1. CoFe3B2 (Fmm2): PBEsol total magnetic moment per atom 1.1 μ_B/atom
2. orthorhombic FeCoPtNi (Pmmm), uniaxially strained by -2% along [010]: PBEsol total magnetic moment per atom 1.4 μ_B/atom [observed: unstrained Fe0.25Co0.25Ni0.25Pt0.25 (alloy, Fm-3m): saturation moment per atom = 1.464 μB (magnetization isotherm at 50 K)]